Calculated properties

VB2 (R-3m), +0.8% uniaxial strain along [0001] by hybrid DFT (HSE06) -> volume 8.2 Å³ per atom [lab value: unstrained VB2 (P6/mmm): volume = 7.82 Å³/atom (diffraction)]
HfPdCuGa (F-43m, cubic) by DFT-PBEsol -> lowest optical phonon at the zone centre (negative if imaginary) 117.3 cm⁻¹, electron-phonon coupling constant λ 0.725, electrons' mean free path at 300 K 3.354 nm
Ir3Ge (I4/mcm, tetragonal) by DFT (r2SCAN) -> density of states within about 0.4 eV of the Fermi level 0.573 states/eV per atom, highest zone-centre vibration of the computed cell 290.7 cm⁻¹
GeSi2 (P-3m1), at 1.5 GPa by WC -> computed band gap 0.42 eV
Si2GeC (P-4m2, tetragonal) by PET-OMat-S (machine-learned potential) -> volume 15.3 Å³ per atom
YScIn2N4 (P4mm, tetragonal), +2% (001) biaxial strain, out-of-plane dimension fixed by hybrid DFT (HSE06) -> mean distance to the nearest neighbour 2.255 Å, shortest distance from Y to its first shell of neighbours 2.342 Å, longest distance from Y to its first shell of neighbours 2.401 Å
YSc2InN4 (P4/mmm, tetragonal), +2% (001) biaxial strain, out-of-plane dimension fixed by SOGGA -> energy relative to the unstrained cell 12.90 meV/atom, mean in-plane stress, positive in tension 8.176 GPa
Cd2Zn3 (P-3m1, trigonal) by hybrid DFT (HSE06) -> density of states within about 0.2 eV of the Fermi level 0.197 states/eV per atom
Mo2S2SeTe (P3m1, trigonal) by DFT (LDA) -> volume 18.9 Å³ per atom
YAu2Ga2 (I4/mmm, tetragonal) by hybrid DFT (HSE06) -> energy of formation -0.64 eV per atom
Mo4V2C3 (P31m) by DFT-PBEsol -> bulk modulus 270 GPa
Mn2HgSeTe2 (Cm, monoclinic) by DFT-PBEsol (remark: not the ground state) -> volume 29.4 Å³ per atom